When MgPb2Cs3F9 (#164) is calculated with r2SCAN shifted to the HSE06 gap + spin-orbit coupling, the onset of direct absorption at 1 per μm is 4.76 eV, the calculated onset above band gap is 0.28 eV, the onset of direct absorption at 10 per μm is 4.82 eV, the direct absorption at 589 nm is 0.00 per μm and the efficiency of an ideal solar cell 0.5 μm thick by direct absorption is 0.0 %.

When CaMgAu (I4/mmm) is calculated with r2SCAN, the daylight through a 10 nm film is 36 %, the width of hyperbolic range is 0.00 eV and the mean interband ε2 from 800 to 2500 nm is 41.

When Ga9Ag2Ca3 (#71) is calculated with r2SCAN, the states at the Fermi level is 0.17 per eV per atom.

When CuHfSi (#139) is calculated with r2SCAN, the states at Fermi level with spin-orbit coupling is 0.28 per eV per atom and the cohesive energy with spin-orbit coupling is 5.49 eV/atom.

When Ag2IrBr4F2 (C2/m) is calculated with r2SCAN+rVV10, the net moment is 0.11 μB per atom.

When MnCo3Si4 (R3) is calculated with r2SCAN, the electrons per atom (filled shells, Mn 3d) is 6.3, the band centre from the Fermi level (filled shells, Mn 3d) is -1.84 eV, the electrons per atom (filled shells, Co 3d) is 8.0, the band centre from the Fermi level (filled shells, Co 3d) is -2.46 eV, the electrons per atom (filled shells, Si 3p) is 2.8 and the band centre from the Fermi level (filled shells, Si 3p) is -5.24 eV.

We ran r2SCAN on ZnSrTl2F6 (#12) and found that its nearest neighbours (Zn–F) is 2.03 Å, its nearest neighbours (Sr–F) is 2.38 Å and its nearest neighbours (Tl–F) is 2.77 Å.

We ran r2SCAN+U on FeAsO4 (I-4) and found that its largest spin moment within a sphere is 3.84 μB. In experiments on FeAsO4 (P21/c), the ordered moment is 4.01 μB (for Fe, 4.2 K, time-of-flight neutron powder diffraction).

We ran r2SCAN+rVV10 on SnNpCs2Te4 (#10) and found that its volume is 40.2 Å³ per atom.

We ran r2SCAN on RhAgBaF6 (#149) and found that its field gradient Vzz (Rh) is -0.86 ×10²¹ V/m², its field gradient's asymmetry (Rh) is 0.00, its field gradient Vzz (F) is 13.2 ×10²¹ V/m² and its field gradient's asymmetry (F) is 0.32.

When SnPd3Ba2Sb4 (#115) is calculated with r2SCAN+rVV10, the unscreened plasma energy of free electrons is 3.12 eV, the least unscreened plasma energy over polarisations is 1.49 eV, the lowest plasmon is 11.88 eV, the sunlight absorbed by an opaque piece is 46 %, the daylight through a 10 nm film is 33 % and the width of hyperbolic range is 0.00 eV.

When NpNiLiS3 (#11) is calculated with r2SCAN, the field gradient Vzz (Li) is 0.10 ×10²¹ V/m², the field gradient's asymmetry (Li) is 0.28, the quadrupole coupling size (Li) is 0.093 MHz, the highest NQR line (Li) is 0.047 MHz, the field gradient Vzz (Ni) is 3.68 ×10²¹ V/m² and the field gradient's asymmetry (Ni) is 0.84.

We ran r2SCAN on BiGa5Ag (#123) and found that its electrons per atom (filled shells, Bi 6s) is 1.8, its band centre from the Fermi level (filled shells, Bi 6s) is -10.54 eV, its electrons per atom (filled shells, Bi 6p) is 2.8 and its band centre from the Fermi level (filled shells, Bi 6p) is -3.05 eV.

We ran r2SCAN+U on UCs2Cl4F2 (#2) and found that its other spins edge below the valence band top is 1.82 eV and its other spins edge above the conduction band bottom is 0.66 eV.

When SnCaSr (#189) is calculated with r2SCAN, the distance to the next valence band is 0.28 eV.

We ran r2SCAN+U on ZnNpF6·3H2O (C2/c) and found that its field gradient Vzz (Zn) is 1.29 ×10²¹ V/m², its field gradient's asymmetry (Zn) is 0.63, its quadrupole coupling size (Zn) is 3.82 MHz and its highest NQR line (Zn) is 1.07 MHz.

When Ga2Ag4La3 (#12) is calculated with r2SCAN (remark: metallic, and in good metals electrons carry most of the heat), the bulk over shear modulus is 3.22, the longitudinal sound speed is 3.36 km/s, the transverse sound speed is 1.58 km/s, the mean sound speed is 1.77 km/s, the Debye temperature is 182 K and the minimum lattice thermal conductivity is 0.43 W/(m K).

We ran r2SCAN+rVV10 on C16H4F8S4 (P21/c) and found that its mean Bader basin volume (C) is 9.3 Å³, its mean Bader basin volume (H) is 6.1 Å³, its mean Bader basin volume (S) is 24.3 Å³ and its mean Bader basin volume (F) is 14.7 Å³.

When Y2Ni3IrSi4 (P-4m2) is calculated with r2SCAN, the resistivity times mean free path along worst axis is 19.4 ×10⁻¹⁶ Ω m².

When Mn5(SO3)2(SO4)(OH)4·2H2O (#11) is calculated with r2SCAN+U, the hole mass (along c) is 17 m_e, the hole mass (along b) is 24 m_e and the hole mass (normal to the bc plane) is 46 m_e.

We ran r2SCAN on Pd9ZnIn2 (P4/mmm) and found that its volume is 15.5 Å³ per atom.

When NiBaS2 (#129) is calculated with r2SCAN, the wavelength (dip in reflectance) is 550 nm and the reflectance (dip in reflectance) is 16 %.

When NpSi3 (#221) is calculated with r2SCAN, the mean Bader basin volume (Np) is 17.8 Å³ and the mean Bader basin volume (Si) is 15.6 Å³.

We ran r2SCAN on Ga2ZnS4 (#121) and found that its volume is 20.8 Å³ per atom.

We ran r2SCAN+rVV10 on RhBa (#166) and found that its field gradient Vzz (Ba) is -2.58 ×10²¹ V/m², its field gradient's asymmetry (Ba) is 0.00, its quadrupole coupling size (Ba) is 14.7 MHz, its highest NQR line (Ba) is 7.37 MHz, its field gradient Vzz (Rh) is 3.45 ×10²¹ V/m² and its field gradient's asymmetry (Rh) is 0.00.

When Cu4Ti2Sc (#139) is calculated with r2SCAN, the permittivity at 633 nm (ε1) is -0.73 and the permittivity at 633 nm (ε2) is 24.

When Al7Hf6 (#166) is calculated with r2SCAN, the mean Bader basin volume (Hf) is 18.4 Å³ and the mean Bader basin volume (Al) is 18.0 Å³.

We ran r2SCAN+rVV10 on Li2CdSnSe4 (Pna21) and found that its energy of formation is -0.91 eV per atom.

When SnAu6Mg (#123) is calculated with r2SCAN, the nearest neighbours (Au–Au) is 2.89 Å, the nearest neighbours (Mg–Au) is 2.89 Å and the nearest neighbours (Au–Sn) is 2.92 Å.

When Ba3Mg2Cu2Sb4 (P-3m1) is calculated with r2SCAN+rVV10 shifted to the HSE06 gap, the refractive index at 589 nm (across c) is 4.41 and the refractive index at 589 nm (along c) is 4.23.

When Ba2Pt4ZnAs3 (P-4m2) is calculated with r2SCAN, the energy of formation is -0.83 eV per atom.

When PbCd2Rb4Ge (#38) is calculated with r2SCAN, the energy of formation is -0.22 eV per atom.